Computed values

cubic VO | PET-MAD-S 1.6 (machine-learned potential) (remark: not the ground state) | volume: 9.0 Å³ per atom; vs experimental value: volume = 8.57 Å³/atom (diffraction)
ScBe5 (P6/mmm) | r2SCAN | volume: 10.4 Å³ per atom
Al3CuNiCo (Cmcm), external pressure of 9 GPa | PBEsol | volume: 11.5 Å³ per atom
Zr3GeO8 (P4/mmm) | r2SCAN | volume: 10.6 Å³ per atom; vs experimental value: Zr3GeO8 (I-42m): volume = 10.91 Å³/atom (diffraction)